DFT results

* triclinic InS3SbSe (P1): HSE06 hybrid DFT computed minimum direct energy gap 2.831 eV, G_VRH 7.79 GPa, Hill-averaged Young's modulus 19.50 GPa, VRH Poisson's ratio 0.251, aggregate compressional wave velocity VP 2.507 km s⁻¹, transverse wave speed cT in a polycrystalline solid 1.445 km s⁻¹
* PdHgIn4 (P4/mmm), on the lattice of PdZnIn4: PET-OMat-S (machine-learned potential) compression modulus 74 GPa
* SrCu2O2 (I41/amd), +0.75% uniaxial strain along [110]: DFT (PBEsol) average volume per atom 14.4 Å^3/atom
* Cu4AlGaO7 (P63/mmc): SevenNet-0 (machine-learned potential) (remark: without LO-TO splitting) highest-frequency Γ mode without LO–TO splitting 671 1/cm
* InSb (Cmcm), at 1 GPa: r2SCAN meta-GGA average volume per atom 28.1 Å^3/atom [experimental value: InSb (F-43m) at ambient pressure: volume = 33.85 Å³/atom (diffraction)]
* gamma′-Ni3Al (Pm-3m), +1.6% uniaxial strain along [111]: HSE06 hybrid DFT density of electronic states g(E) within roughly 0.2 eV on either side of the Fermi level 0.214 states/eV per atom, spin polarization around the Fermi energy 18.65 %, largest atomic spin magnetic moment 0.562 μ_B [experimental value: unstrained Ni3Al (cubic Cu3Au type (L1_2), Pm-3m): ordered moment = 0.075 μB (for Ni, magnetisation)]
* NaScO2 (R-3m): RPA@r2SCAN enthalpy of formation -2.87 eV atom⁻¹
* monoclinic MoSe2 (P21/m), (001) plane strained biaxially by -3.6%: HSE06+D3(BJ) density of electronic states g(E) within roughly 0.2 eV on either side of the Fermi level 0.113 states/eV per atom
* orthorhombic Cu5PtTaTi (Pmm2), (001) plane strained biaxially by -2.4%: WC density of electronic states g(E) within roughly 0.2 eV on either side of the Fermi level 0.653 states/eV per atom
* triclinic Ag2BaS3SeSi (P1): MACE-MPA-0 (machine-learned potential) (remark: without LO-TO splitting) highest-frequency Γ mode without LO–TO splitting 465 1/cm
* cubic GeLiLuNi (F-43m): HSEsol conduction-band effective mass 0.43 m_e
* cubic CuFe4Hf (F-43m): r2SCAN meta-GGA density of electronic states g(E) within roughly 0.2 eV on either side of the Fermi level 0.562 states/eV per atom, spin polarization around the Fermi energy -40.73 %, G_VRH 80.17 GPa, Hill-averaged Young's modulus 204.8 GPa, C11 232.0 GPa, C12 114.2 GPa
* triclinic As6CdGe4Sb2Zn3 (P1): SevenNet-0 (machine-learned potential) enthalpy of formation -0.10 eV atom⁻¹
* monoclinic PtTe4W (P2/m): DFT-LDA (remark: doubtful: it includes the strain energy of another functional's geometry) enthalpy of formation -0.03 eV atom⁻¹
* trigonal As2Se5Sn2 (P-3m1), P-3m1 ordering, 14% unlike pairs: r2SCAN+rVV10 average volume per atom 25.5 Å^3/atom
* rhombohedral Hg7S6Te (R-3m): r2SCAN meta-GGA average volume per atom 22.1 Å^3/atom